Computed values

When Zn₂P₂S₆ [C2/m, #12] is calculated with rVV10, the V/N is 20.4 A^3/atom.

When RhAs3 [Im-3] is calculated with PBE+D3, the bulk modulus B is 127 GPa. In experiments on RhAs3 (Im-3), the bulk modulus is 130 GPa (skutterudite).

When Ba₄Ru₃O₁₀ [Cmce, #64] is calculated with r2SCAN0, the V/N is 14.8 A^3/atom.

We ran RPBE on 9R-BaRuO3 [R-3m] and found that its E_f is -1.64 eV atom⁻¹.

When n = 2 Ruddlesden–Popper Sr₃Ti₂O₇ is calculated with HSE06, the lattice parameter c is 20.288 angstrom. In the lab, it shows a = 3.9, c = 20.38 Å (Sr3Ti2O7 type).

When α-GeSe [Pnma] is calculated with revTPSS, the a-axis length is 10.784 angstrom, the length of lattice vector b is 3.858 angstrom and the lattice parameter c is 4.341 angstrom. Measurements on GeSe (Pnma) find a = 10.833, b = 3.836, c = 4.395 Å (orthorhombic alpha-GeSe, single crystal, 250.7 K, Pnma setting, single-crystal XRD, on the paper's own axes).

We ran BLYP on xenotime TbPO₄ and found that its aggregate shear modulus is 58.1 GPa, its Young's modulus (isotropic average) is 151 GPa, its isotropic Poisson's ratio is 0.302, its C11 is 230 GPa, its C12 is 23.7 GPa and its C13 is 87.6 GPa.

We ran r2SCAN+rVV10 on BaSm₂Ti₄O₁₂ [Pm, #6] and found that its V/N is 12.1 A^3/atom.

When NbBr₅ [P1̄, #2] is calculated with vdW-DF2, the E_f is -0.94 eV atom⁻¹. Experiment gives NbBr5 (phase not stated) a formation enthalpy of -556.84 kJ/mol (298 K).

We ran B3LYP on CsPbI2Br [Pnma] and found that its E_f is -1.30 eV atom⁻¹.

When CuFeS2 [I-42d] is calculated with revPBE, the E_f is -0.34 eV atom⁻¹. In experiments on CuFeS2 (I-42d), the formation enthalpy is -45.5 kcal/mol (298 K).

When dimorphite (As₄S₃) is calculated with MS2, the E_f is -0.14 eV atom⁻¹.

When strontiofluorite (SrF₂) is calculated with r2SCAN+rVV10, the TO(Γ) frequency is 229 cm-1. As measured, it has a zone-centre TO phonon of 219 cm⁻¹ (fluorite, F1u mode, infrared).

We ran HSEsol on scheelite-type BaMoO₄ and found that its V/N is 16.2 A^3/atom. In the lab, it shows a volume of 16.67 Å³/atom (298 K, diffraction).

We ran PBE0 on skutterudite LaRu₄Sb₁₂ and found that its bulk modulus B is 112 GPa. Measurements on LaRu4Sb12 (Im-3) find a bulk modulus of 98 GPa.

We ran HSE06 on T′-phase Nd₂CuO₄ (remark: in its own antiferromagnetic order; 4f moments left out) and found that its total magnetic moment per atom is 0.00 Bohr magnetons per atom.

When bismuthinite (Bi2S3) [Pnma] is calculated with r2SCAN, the E_f is -0.43 eV atom⁻¹. Experimentally, it has a formation enthalpy of -0.296 eV/atom (298 K).

We ran HSEsol on Eu3S4 [I-43d] and found that its E_f is -2.01 eV atom⁻¹.

When normal spinel MgAl₂O₄ is calculated with rVV10, the C33 is 256 GPa, the C44 is 141 GPa and the C66 is 141 GPa. Experiment gives it a C44 of 154.6 GPa (293 K, resonant sphere technique).

When KEuGeS₄ [P2₁, #4] is calculated with vdW-DF2 (remark: without LO-TO splitting), the maximum zone-center phonon frequency (no LO-TO splitting) is 355 cm-1.

We ran B3LYP on mullite-type Bi₂Fe₄O₉ (r2SCAN+U relaxed structure) and found that its calculated E_g (direct) is 3.48 eV. In experiments on Bi2Fe4O9 (Pbam), the smallest direct gap is 2.8 eV (film, optical).

We ran revPBE on Ba4Ga4SnSe12 [P-421c] and found that its E_f is -1.16 eV atom⁻¹.

We ran r2SCAN on ZnTa2O6 [P42/mnm] (remark: of the electrons alone, at long wavelengths) and found that its refractive index is 2.25 and its Δn is 0.0797.

We ran LDA on K3Cr2P3S12 [P21/c] (remark: it relaxed far from the starting structure) and found that its local spin moment on Cr is 2.40 μB.